Computed values

Ge3SO6 in Cmcm; rev-vdW-DF2; a-axis length 9.772 Å; b-axis length 11.06 Å; c-axis length 5.493 Å; crystallographic density Dx 3.871 g/cm3; mean nearest-neighbour distance 1.767 Å; shortest center-to-vertex distance in the Ge coordination polyhedron 2.000 Å
trigonal Bi2Se in P-3m1, no. 164; PBE+D3(BJ); a-axis length 4.174 Å; c-axis length 24.05 Å; crystallographic density Dx 9.096 g/cm3; mean nearest-neighbour distance 3.017 Å
Zn2Cd2SeTe3 in R3m; GGA-PBE; a-axis length 4.450 Å; c-axis length 43.70 Å; crystallographic density Dx 5.434 g/cm3; mean nearest-neighbour distance 2.655 Å; shortest center-to-vertex distance in the Cd coordination polyhedron 2.710 Å; longest Cd bond length in the first coordination shell 2.864 Å
monoclinic VLiF4 in P21/c, no. 14; PBE+U; a-axis length 5.610 Å; b-axis length 4.759 Å; c-axis length 5.687 Å; angle between the a and c axes of the conventional cell 113.8 deg
monoclinic V2NbHfO8 in C2/m, no. 12, +2.4% biaxial strain parallel to (100); GGA-PBE; a-axis length 9.099 Å; b-axis length 6.300 Å; c-axis length 4.807 Å; crystallographic density Dx 6.041 g/cm3; mean nearest-neighbour distance 2.009 Å; shortest center-to-vertex distance in the Nb coordination polyhedron 2.004 Å
cubic PbCdLi2 in F-43m, no. 216; r²SCAN; a-axis length 6.907 Å; crystallographic density Dx 6.723 g/cm3; mean nearest-neighbour distance 2.991 Å [experimental value: a = 6.837 Å (diffraction)]
cubic ZnCo5O8 in F-43m, no. 216; PBE+U; a-axis length 8.144 Å
hexagonal Hf5Sc in P-62m, no. 189, pressurized to 2 GPa; GGA-PBE; a-axis length 5.530 Å; c-axis length 5.016 Å; crystallographic density Dx 11.72 g/cm3; mean nearest-neighbour distance 3.108 Å; shortest center-to-vertex distance in the Hf coordination polyhedron 3.104 Å; longest Hf bond length in the first coordination shell 3.246 Å
monoclinic Mn5C2 in C2/c, no. 15, -3% biaxial strain parallel to (001); GGA-PBEsol; a-axis length 11.10 Å; b-axis length 4.304 Å; c-axis length 5.033 Å; crystallographic density Dx 8.320 g/cm3; mean nearest-neighbour distance 1.949 Å; shortest center-to-vertex distance in the C coordination polyhedron 1.937 Å [experimental value: Mn5C2 (C2/c): a = 11.672, b = 4.586, c = 5.097 Å (298 K, neutron powder diffraction, on the paper's own axes); unstrained Mn5C2 (C2/c): density = 7.36 g/cm³ (X-ray)]
HfNBr in Pmmn, at 2 GPa; PBE+D3(BJ); a-axis length 3.534 Å; b-axis length 4.088 Å; c-axis length 8.254 Å; crystallographic density Dx 7.587 g/cm3; mean nearest-neighbour distance 2.313 Å; shortest center-to-vertex distance in the Hf coordination polyhedron 2.114 Å [experimental value: HfNBr (Pmmn): a = 3.561, b = 4.117, c = 8.644 Å (diffraction, on the paper's own axes)]
monoclinic ZrCu in Cm, no. 8, +3% biaxial strain parallel to (010); GGA-PBE; a-axis length 6.737 Å; b-axis length 8.019 Å; c-axis length 5.520 Å; crystallographic density Dx 7.108 g/cm3; mean nearest-neighbour distance 2.641 Å; shortest center-to-vertex distance in the Cu coordination polyhedron 2.537 Å [experimental value: unstrained ZrCu (amorphous): density = 7.3 g/cm³]
monoclinic VWBiO6 in C2/m, no. 12; PBE+U; a-axis length 16.25 Å; b-axis length 3.748 Å; c-axis length 8.162 Å; angle between the a and c axes of the conventional cell 96.60 deg
β-tridymite SiO2 in P63/mmc, no. 194, -1% biaxial strain parallel to (0001); GGA-PBEsol; a-axis length 5.207 Å; c-axis length 8.648 Å; crystallographic density Dx 1.966 g/cm3; mean nearest-neighbour distance 1.603 Å; shortest center-to-vertex distance in the Si coordination polyhedron 1.601 Å; longest Si bond length in the first coordination shell 1.609 Å [experimental value: unstrained SiO2 (high tridymite, P63/mmc): a = 5.03, c = 8.22 Å (above 200 C), density = 2.2 g/cm³ (high-temperature form)]
orthorhombic NbWO4 in Cmmm, no. 65, +3% biaxial strain parallel to (001); GGA-PBEsol; a-axis length 7.187 Å; b-axis length 7.249 Å; c-axis length 2.710 Å; crystallographic density Dx 8.017 g/cm3; mean nearest-neighbour distance 2.027 Å; shortest center-to-vertex distance in the O coordination polyhedron 1.993 Å
CuAu-ordered GaInP2, -1% biaxial strain parallel to (001); GGA-PBE; a-axis length 4.002 Å; c-axis length 5.817 Å; crystallographic density Dx 4.394 g/cm3; mean nearest-neighbour distance 2.440 Å; shortest center-to-vertex distance in the P coordination polyhedron 2.404 Å; longest P bond length in the first coordination shell 2.547 Å
tetragonal Ag2Sc in I4/mmm, no. 139; GGA-PBE; a-axis length 3.566 Å; c-axis length 8.977 Å; crystallographic density Dx 7.585 g/cm3; mean nearest-neighbour distance 2.930 Å [experimental value: a = 3.519, c = 8.992 Å (MoSi2 type)]